DFT results

When a 2D sheet of BiTaSe4 (in-plane uniaxial ε = -0.5%, ⊥ shortest lattice translation) is calculated with PET-OMat-S (machine-learned potential), the ΔE vs. the undeformed cell is 0.153 meV per atom and the uniaxial stress as force per unit width (positive for tension) is -0.228 N/m.
When chromium(III) fluoride [R-3c] (+3.6% biaxial strain in (0001), no Poisson relaxation) is calculated with PBEsol, the magnetic moment is 0.75 μ_B/atom.
When PdNi3 [Cmmm] is calculated with MEAM (force field), the Hill shear modulus is 77.31 GPa, the polycrystalline Young's modulus (Hill) is 203.8 GPa, the Hill-averaged Poisson ratio is 0.318, the polycrystalline longitudinal sound velocity is 5.481 km s⁻¹, the isotropic aggregate V_S is 2.830 km s⁻¹ and the Debye temperature (elastic) is 410.4 K.
We ran r²SCAN on Co3NiSi4 [R3] (+3% (0001) biaxial strain) and found that its D(E) averaged from about 0.2 eV below to about 0.2 eV above E_F is 0.393 states/eV per atom.
We ran r²SCAN on Cs2MnZnF6 [P4/mmm] and found that its magnetic moment is 0.00 μ_B/atom.
When Y2GaAlO6 [R3] is calculated with MACE-MPA-0 (machine-learned potential) (remark: without LO-TO splitting), the highest-frequency Γ mode without LO–TO splitting is 633 cm-1.
We ran PET-OMat-S (machine-learned potential) on CoAgAl2 [P4/mmm] and found that its lowest ω_opt(Γ) (< 0 if imaginary) is 81.24 cm-1.
When InGa2As3 [Imm2] is calculated with PBE, the heat of formation is -0.30 eV/atom.
When BaSrHf2O6 [P4/mmm] (+2% (001) biaxial strain) is calculated with PBE, the average in-plane stress (tensile positive) is 6.623 GPa.
We ran PET-MAD-S 1.6 (machine-learned potential) on a 2D sheet of indium monoselenide (ε_biax = +2% in plane) (remark: without LO-TO splitting) and found that its highest-frequency Γ mode without LO–TO splitting is 222 cm-1.
When HfSnTe4 [P-3m1] is calculated with r2SCAN+rVV10, the K_0 is 26 GPa.
When CaMgHfGe2 [Cmmm] is calculated with PBEsol, the volume per atom is 20.3 Å³/atom.
When ordered Hf0.25Ti0.75Si [P2_1/m] (uniaxial [100] strain of -0.75%) is calculated with PBE, the volume per atom is 15.5 Å³/atom.
We ran PBEsol on H2CoO2 [Cm] and found that its D(E) averaged from about 0.2 eV below to about 0.2 eV above E_F is 0.507 states/eV per atom, its spin polarisation of the electronic states near the Fermi level is -82.44 % and its highest spin magnetic moment among all atomic sites is 2.587 μB.
We ran PBE on ordered Mg0.5Zn0.5O [R-3m] and found that its calculated energy gap is 2.64 eV. Experimentally, Mg0.5Zn0.5O (alloy) has a band gap of 4.5 eV (film, metastable solid solution).
When KCuCrN2 [P-4m2] is calculated with PET-OMat-S (machine-learned potential) (remark: without LO-TO splitting), the highest-frequency Γ mode without LO–TO splitting is 516 cm-1.
When yttrium tantalate [I-4m2] is calculated with MACE-MPA-0 (machine-learned potential), the volume per atom is 15.2 Å³/atom. As measured, YTaO4 (P2/c) has a volume of 12.25 Å³/atom (diffraction).
When Ba2SrTi3O9 [Cmmm] (at 20 gigapascals) is calculated with PW91, the volume per atom is 11.6 Å³/atom.
When GaAlAsSb [R3m] (-0.8% (0001) biaxial strain) is calculated with PBE, the volume per atom is 26.7 Å³/atom.
We ran PBEsol on PtNiGeSi [Pmn2_1] (uniaxial [010] strain of -3%) and found that its volume per atom is 14.0 Å³/atom.
When platinum [Fm-3m] is calculated with PW91, the single-crystal elastic constant C44 is 61.43 GPa, the Hill-averaged Poisson ratio is 0.399, the polycrystalline longitudinal sound velocity is 3.929 km s⁻¹, the isotropic aggregate V_S is 1.610 km s⁻¹ and the Debye temperature (elastic) is 216.4 K. Measurements on Pt (Fm-3m) find a C44 of 76.5 GPa (fcc), a Poisson's ratio of 0.39, a longitudinal speed of sound of 4.075 km/s (298 K), a transverse speed of sound of 1700 m/s, or 1.7 km/s (298 K, approximate typical value) and a Debye temperature of 240 K (calorimetric, low-temperature limit).
We ran rev-vdW-DF2 on boron phosphide [P-6m2] (-2% (0001) biaxial strain) (remark: doubtful: the k-points may have missed a band edge, or a crossing of bands) and found that its direction-averaged hole mass m_h (harmonic mean) is 0.203 m₀.
When ordered Ta0.5Nb0.5W [C2/m] (C2/m-type order, 44% pairs of dissimilar atoms) is calculated with PBE+SOC, the D(E) averaged from about 0.4 eV below to about 0.4 eV above E_F is 0.663 states/eV per atom.
We ran MACE-MPA-0 (machine-learned potential) on Fe3Cu5 [P4mm] (remark: without LO-TO splitting) and found that its highest-frequency Γ mode without LO–TO splitting is 216 cm-1.
When LaAu2 [P6/mmm] is calculated with r²SCAN, the volume per atom is 24.3 Å³/atom.
When zirconium monosilicide [Cmmm] is calculated with LDA (remark: without LO-TO splitting), the highest-frequency Γ mode without LO–TO splitting is 335 cm-1.
When Ti3GeO8 [P3m1] is calculated with optB88-vdW, the calculated E_g (direct) is 3.427 eV.
We ran GW (G0W0@PBEsol) on Sc2InN3 [I4/mmm] and found that its calculated energy gap is 1.63 eV.
When Ba8Bi4OH2 [I4/mmm] is calculated with PBE+D3(BJ), the volume per atom is 35.7 Å³/atom.
When ZrWMo2N4 [P2/m] (uniaxial strain ∥ [010]: +3%, transverse dimensions constant) is calculated with PET-MAD-S 1.6 (machine-learned potential), the ΔE vs. the undeformed cell is 12.32 meV per atom and the stress along the uniaxial loading direction (positive for tension) is 12.38 GPa.
We ran PBE+U on Ag2VO2F [P-1] and found that its magnetic moment is 0.00 μ_B/atom.
When MnRu6Al [P4/mmm] is calculated with revPBE, the magnetic moment is 0.09 μ_B/atom.